Computed values

MACE-MPA-0 (machine-learned potential) predicts that BaSn$_5$ (P6/mmm) has a formation energy of -0.31 eV/atom.
DFT (r2SCAN) gives KAlNb$_2$O$_6$ (P4/mmm) a formation energy of -2.35 eV/atom.
optB88-vdW gives RuAuAg$_2$ (Pmm2) a formation energy of 0.34 eV/atom.
DFT-PBE predicts that lithium aluminum ditelluride (R$\bar{3}$m) has a formation energy of -0.60 eV/atom.
DFT (r2SCAN) gives a nanosheet of VSSe (remark: doubtful: it includes the strain energy of another functional's geometry) a formation energy of -0.93 eV/atom.
MACE-MPA-0 (machine-learned potential) gives H2CdTiO4 (Pm) a formation energy of -1.93 eV/atom.
r2SCAN+D3(BJ) predicts that GeSSe (P3m1) has a formation energy of -0.24 eV/atom.
DFT (r2SCAN) gives behierite (BTaO$_4$) (remark: doubtful: it includes the strain energy of another functional's geometry) a formation energy of -2.96 eV/atom.
DFT (r2SCAN) predicts that HfSiO4 (C2) (remark: doubtful: it includes the strain energy of another functional's geometry) has a formation energy of -3.30 eV/atom. As measured, HfSiO4 (I41/amd) has a formation enthalpy of -2050 kJ/mol, or -3.542 eV/atom (powder, 298 K, drop solution calorimetry).
DFT-PBE gives TiSn$_3$S$_7$Te (R3m) a formation energy of -0.50 eV/atom.
DFT-PBEsol predicts that ordered Mg$_{0.5}$Zn$_{0.5}$O (R$\bar{3}$m) (remark: doubtful: it includes the strain energy of another functional's geometry) has a formation energy of -2.17 eV/atom.
LAK gives WReS$_4$ (P2$_1$/m) (remark: doubtful: it includes the strain energy of another functional's geometry) a formation energy of -0.61 eV/atom.
DFT-PBE predicts that MgZnSSe (Pmm2) has a formation energy of -1.03 eV/atom.
DFT-PBE predicts that Zr$_4$Al$_2$CN (P$\bar{3}$m1) has a formation energy of -0.92 eV/atom.
PBEsol+D3 gives PbGe$_5$C$_6$ (P3m1) (remark: doubtful: it includes the strain energy of another functional's geometry) a formation energy of 0.68 eV/atom.
PW91 gives ScHgC2 (P4/nmm) a formation energy of 0.27 eV/atom.
RPBE gives Mg2HfGeO6 (R3) (remark: doubtful: it includes the strain energy of another functional's geometry) a formation energy of -2.42 eV/atom.
DFT-PBE gives VNbCO (R3m) a formation energy of -1.21 eV/atom.
DFT (LDA) predicts that C15 CaAl$_2$ has a formation energy of -0.37 eV/atom. As measured, it has a formation enthalpy of -100 kJ/mol.
DFT-PBE gives Zr$_2$HfN$_3$ (P$\bar{3}$m1) (remark: doubtful: it includes the strain energy of another functional's geometry) a formation energy of -1.73 eV/atom.
LAK gives lithium metaniobate (C2/m) (remark: doubtful: it includes the strain energy of another functional's geometry) a formation energy of -2.68 eV/atom. As measured, LiNbO3 (hexagonal, R3c) has a formation enthalpy of -1365.2 kJ/mol (298 K).
PET-OMat-S (machine-learned potential) gives SbTaBi2Cl2 (P-6m2) (remark: doubtful: it includes the strain energy of another functional's geometry) a formation energy of -0.11 eV/atom.
SevenNet-l3i5 (machine-learned potential) gives Hf$_2$Au$_3$In$_3$ (Amm2) a formation energy of -0.23 eV/atom.
DFT (r2SCAN) predicts that ordered Mg$_{0.25}$Zn$_{0.75}$Cl$_2$ (Immm) has a formation energy of -1.48 eV/atom.